Formula  Symmetry  System  Functional  Remark  Result  experiment
SnGeSeTe  P4/mmm  -  DFT-LDA  -  minimum optical phonon frequency ω$_{min}$ at the Γ point (imaginary modes negative) -109.2 cm^-1  -
CrBr3  R-3  -1% uniaxial strain along [1-100]  WC  -  highest spin magnetic moment among all atomic sites 3.085 Bohr magnetons  unstrained CrBr3 (rhombohedral BiI3 type, R-3): ordered moment 2.83 μB (for Cr, polarized neutron diffraction)
trigonal AsInO$_{4}$  P3$_{1}$21, #152  (0001) plane strained biaxially by +1.6%  GGA-PBEsol  -  a 5.137 Å; c-axis lattice parameter 12.07 Å; ρ 4.581 g/cc; nearest-neighbor distance averaged over all atoms 1.773 Å; min. O–1NN distance 1.720 Å; longest O–X distance (X = first-shell neighbor) 1.720 Å  -
monoclinic As$_{7}$In$_{8}$P  Pm, #6  -  PET-OMAD-S (machine-learned potential)  -  minimum optical phonon frequency ω$_{min}$ at the Γ point (imaginary modes negative) 35.83 cm^-1  -
scotlandite (O$_{3}$PbS)  -  under uniaxial strain of -2% in the [001] direction  GGA-PBEsol  -  theoretical E$_{g}$^dir 3.306 eV  -
CoFe3B4  Pm  -3.6% biaxial strain in the (010) plane  revTPSS  -  total magnetic moment per atom 0.4 Bohr magnetons per atom  -
Pt  Fm-3m  -  MS2  -  elastic stiffness constant C$_{44}$ 68.88 GPa; Poisson's ratio from the Hill-averaged bulk and shear moduli 0.405; longitudinal wave velocity of the polycrystalline aggregate 4.175 km s⁻¹; polycrystalline transverse sound velocity 1.665 km s⁻¹; θ$_{D}$ from elastic constants 228.3 K  C44 73.4 GPa (single crystal, 300 K, inelastic X-ray scattering), Poisson's ratio 0.377, longitudinal speed of sound 4.08 km/s (ultrasonic), transverse speed of sound 1.76 km/s (polycrystal), Debye temperature 240 K (calorimetric, low-temperature limit)
Si2N2O  Cmc21  -  DFT-LDA  without LO-TO splitting  highest phonon wavenumber at q = 0 (without LO–TO splitting) 1077 cm^-1  -
rhombohedral BaO$_{3}$Ti  -  under uniaxial strain of -1.2% in the [1$\bar{1}$00] direction  optB88-vdW  -  theoretical E$_{g}$^dir 3.005 eV  unstrained BaO3Ti (tetragonal, P4mm): smallest direct gap 3.13 eV (single crystal, 298 K, from k^2 extrapolation, optical absorption edge)
tetragonal NNb  I4$_{1}$md, #109  -  PET-OMat-S (machine-learned potential)  -  shear modulus (VRH average) 203.4 GPa; isotropic Young's modulus in the Voigt–Reuss–Hill (VRH) scheme 501.4 GPa; elastic stiffness constant C$_{11}$ 635.1 GPa; elastic stiffness constant C$_{12}$ 176.2 GPa; elastic stiffness constant C$_{13}$ 151.2 GPa; elastic stiffness constant C$_{33}$ 585.5 GPa  NNb (hexagonal epsilon, P63/mmc): shear modulus 201 GPa (ceramic, 300 K, ultrasonic measurements); NNb (hexagonal): Young's modulus 480 GPa
tetragonal Se$_{3}$Te  P4/mmm, #123  -  r²SCAN+D3(BJ)  -  theoretical energy band gap 0.0 eV  -
cubic Au$_{3}$Ge  Fm$\bar{3}$m, #225  under 5 GPa  revTPSS  -  theoretical energy band gap 0.0 eV  -
MoNb2N3  P-62m  -  r2SCAN meta-GGA  -  volume per atom 11 Å3/atom  -
L12 NbRh$_{3}$  -  -  MACE-MPA-0 (machine-learned potential)  without LO-TO splitting  highest phonon wavenumber at q = 0 (without LO–TO splitting) 191 cm^-1  -
monoclinic AgCr$_{2}$F$_{9}$Pb  C2/c, #15  -  r2SCAN meta-GGA  -  highest spin magnetic moment among all atomic sites 2.870 Bohr magnetons  -
PbTiO3  Amm2  -1% biaxial strain in the (100) plane  GGA-PBE  -  a 3.937 Å; lattice constant b 5.642 Å; c-axis lattice parameter 5.807 Å; ρ 7.803 g/cc; nearest-neighbor distance averaged over all atoms 1.987 Å; min. Pb–1NN distance 2.435 Å  unstrained PbTiO3 (P4mm): density 7.9 g/cm³ (single crystal)